compound, space group, case, theory, remark, result, lab value
MgCd4Zn2Te7, Imm2, -, AK13, -, calculated max. energy gap near EF 2.056 eV; calculated electronic gap between occupied and empty levels 2.056 eV, -
15R-zinc sulphide, -, -, r2SCAN0, -, calculated max. energy gap near EF 4.496 eV; calculated electronic gap between occupied and empty levels 4.496 eV, "ZnS (zincblende, F-43m): band gap = 3.54 eV (300 K, direct)"
MgSe, R3m, "P substituting for Se (site 3 of 3), 1 in 12", HSE06 hybrid DFT, -, calculated max. energy gap near EF 2.525 eV; calculated electronic gap between occupied and empty levels 0.000 eV; net spin magnetic moment per cell 1 Bohr magnetons; maximum spin magnetic moment on a single atom 0.324 Bohr magnetons, "undoped MgSe (zinc blende, F-43m): band gap = 4.05 eV (300 K)"
ordered GaP0.5As0.5, Pmc21, -, GW (G0W0 from HSE06), -, calculated max. energy gap near EF 1.880 eV; calculated electronic gap between occupied and empty levels 1.880 eV, "GaP0.5As0.5 (alloy, F-43m): band gap = 2.0 eV (300 K)"
SrHOI, C2/m, "Br replacing I (BrI), x_Br = 25%", vdW-DF-cx, -, calculated max. energy gap near EF 4.150 eV; calculated electronic gap between occupied and empty levels 4.150 eV, -
hafnium zirconium sulfide HfZr2S6, R-3, -, DSH, -, calculated max. energy gap near EF 1.949 eV; calculated electronic gap between occupied and empty levels 1.949 eV, -
LaBiTe, Pnma, "neutral Bi vacancy, 24-atom cell", HSE06 hybrid DFT, -, calculated max. energy gap near EF 0.338 eV; calculated electronic gap between occupied and empty levels 0.000 eV, -
KHBr2, I4/mcm, -, TASK, -, calculated max. energy gap near EF 7.248 eV; calculated electronic gap between occupied and empty levels 7.248 eV, -
beryllium cadmium selenide BeCd4Se5, I-4, "As replacing Se (AsSe) (next to 4 Cd), substituted fraction x = 1/15", AM05, "doubtful: the moment doesn't fit the electron count, so bands are partly filled on this k-mesh", calculated max. energy gap near EF 0.766 eV; calculated electronic gap between occupied and empty levels 0.000 eV, -
stannite Cu2CdSiTe4, I-42m, "Sc replacing Cd (ScCd), substituted fraction x = 1/4", HSE06 hybrid DFT, "doubtful: the moment doesn't fit the electron count, so bands are partly filled on this k-mesh", calculated max. energy gap near EF 0.522 eV; calculated electronic gap between occupied and empty levels 0.000 eV; net spin magnetic moment per cell 0.753 Bohr magnetons; maximum spin magnetic moment on a single atom 0.377 Bohr magnetons, -
ordered HgS0.5Se0.25Te0.25, I-42m, "neutral Te vacancy (VTe), supercell of 32 atoms", vdW-DF2, -, calculated max. energy gap near EF 0.532 eV; calculated electronic gap between occupied and empty levels 0.532 eV, -
CdHg2STe2, Cm, "Li substituting for Cd, 1 in 6", HSE06 hybrid DFT, -, calculated max. energy gap near EF 0.727 eV; calculated electronic gap between occupied and empty levels 0.000 eV, -
Zn8S5Te3, P3m1, -, B3LYP, -, calculated max. energy gap near EF 1.445 eV; calculated electronic gap between occupied and empty levels 1.445 eV, -
strontium vanadium nitride Sr2VN3, C2/c, -, HLE17, -, calculated max. energy gap near EF 1.700 eV; calculated electronic gap between occupied and empty levels 1.700 eV, -
indium tantalate (InTaO4), Pnc2, "Hg replacing In (HgIn), substituted fraction x = 1/4", HSE06 hybrid DFT, -, calculated max. energy gap near EF 2.806 eV; calculated electronic gap between occupied and empty levels 1.471 eV; net spin magnetic moment per cell 1 Bohr magnetons; maximum spin magnetic moment on a single atom 0.263 Bohr magnetons, -
strontium lead hafnium oxide SrPbHf2O6, Amm2, "Au replacing Pb (AuPb), substituted fraction x = 1/4", r2SCAN+rVV10, doubtful, calculated max. energy gap near EF 2.089 eV, -
tetracalcium trialuminate (Ca4Al6O13), I-43m, "Nb replacing Al (NbAl), substituted fraction x = 1/12", B3LYP, -, calculated max. energy gap near EF 3.858 eV; calculated electronic gap between occupied and empty levels 1.985 eV, -
Cd4Hg3SeTe6, P1, "neutral Te vacancy (VTe) (site 1 of 6), supercell of 28 atoms", HSE12, -, calculated max. energy gap near EF 1.390 eV; calculated electronic gap between occupied and empty levels 1.390 eV, -
ordered ZnSnAs0.5Sb1.5, C2, "Te replacing Sb (TeSb) (site 1 of 2), substituted fraction x = 1/12", HSE06 hybrid DFT, -, calculated max. energy gap near EF 0.297 eV; calculated electronic gap between occupied and empty levels 0.000 eV, -
ordered Cd0.8Zn0.2S0.8Te0.2, I-4m2, "Br replacing S (BrS) (next to 4 Cd), substituted fraction x = 1/12", HSE06 hybrid DFT, -, calculated max. energy gap near EF 1.062 eV; calculated electronic gap between occupied and empty levels 0.000 eV, -
ordered AlP0.25As0.25Sb0.5, Amm2, "Si replacing P (SiP), substituted fraction x = 1/4", HSE06 hybrid DFT, -, calculated max. energy gap near EF 1.189 eV; calculated electronic gap between occupied and empty levels 0.000 eV, -
LiCuGa2Se4, I-42m, "Si substituting for Ga, 1 in 10", HSE06 hybrid DFT, -, calculated max. energy gap near EF 1.424 eV; calculated electronic gap between occupied and empty levels 0.000 eV, -
chalcopyrite copper aluminum sulfide, -, "Ir replacing Al (IrAl), substituted fraction x = 1/8", HSE06 hybrid DFT, "doubtful: the run may have ended in a false, metastable or unconverged electronic or spin state", calculated max. energy gap near EF 0.820 eV; calculated electronic gap between occupied and empty levels 0.000 eV, undoped CuAlS2 (I-42d): band gap = 3.45 eV
ordered Mg0.25Cd0.5Hg0.25Te, Pm, -, HSE06 hybrid DFT, -, calculated max. energy gap near EF 1.284 eV; calculated electronic gap between occupied and empty levels 1.284 eV, -
monoclinic gallium(III) oxide, -, "Ni replacing Ga (NiGa) (6-fold site), x_Ni = 25%", HISS, "doubtful: the cells may differ in a second way, such as a distortion that only some of them made, so their differences needn't come from the stated change", calculated max. energy gap near EF 2.451 eV; calculated electronic gap between occupied and empty levels 2.451 eV, "undoped Ga2O3 (monoclinic, C2/m): band gap = 4.9 eV"
strontium lead sulfide SrPb3S4, Cmmm, "Sb replacing S (SbS) (next to 5 Pb and 1 Sr), substituted fraction x = 1/16", HSE06 hybrid DFT, -, calculated max. energy gap near EF 1.075 eV; calculated electronic gap between occupied and empty levels 0.000 eV, -
ordered Mg0.25Hg0.5Zn0.25Te, R3m, "neutral Hg antisite on the Zn site (HgZn), supercell of 32 atoms", HSE06 hybrid DFT, -, calculated max. energy gap near EF 0.689 eV; calculated electronic gap between occupied and empty levels 0.689 eV, -
manganese palladium oxide MnPdO4, P21/c, -, BEEF-vdW, -, calculated max. energy gap near EF 0.210 eV; calculated electronic gap between occupied and empty levels 0.210 eV, -
lutetium oxide LuO2, C2/m, "P replacing O (PO) (next to 1 O), substituted fraction x = 1/16", HSE06 hybrid DFT, -, calculated max. energy gap near EF 2.036 eV; calculated electronic gap between occupied and empty levels 1.393 eV; net spin magnetic moment per cell 1 Bohr magnetons; maximum spin magnetic moment on a single atom 0.155 Bohr magnetons, -
Ga3BP4, Amm2, "Al replacing B (AlB), substituted fraction x = 1/4", HSE06 hybrid DFT, -, calculated max. energy gap near EF 1.801 eV; calculated electronic gap between occupied and empty levels 1.801 eV, -
barium lanthanum oxide BaLa2O4, Fd-3m, -, HSE06 hybrid DFT, -, calculated max. energy gap near EF 4.835 eV; calculated electronic gap between occupied and empty levels 4.835 eV, -
ordered ZnS0.5Se0.5, Pmc21, -, HLE17, -, calculated max. energy gap near EF 2.541 eV; calculated electronic gap between occupied and empty levels 2.541 eV, -